Calculated properties

As measured, UPb3 (Pm-3m) has an ordered moment of 1.7 μB (polycrystal, for U, 4.2 K, powder neutron diffraction). At the hybrid DFT (HSE06) level, AuCu3-type UPb$_3$ [Pm$\bar{3}$m, cubic] (remark: not the ground state) shows a density of states within about 0.2 eV of the Fermi level of 0.507 states/eV per atom, a spin polarisation near the Fermi level of 3.30 % and a largest spin moment on one atom of 2.697 μB.
At the PET-OMat-S (machine-learned potential) level, a $\mathrm{V_{Pt}}$[0] center (site 3 of 4) in NbPt$_9$Zn$_2$ [P4/mmm, tetragonal] (24-atom cell, from the pure elements) shows a formation energy of 1.49 eV.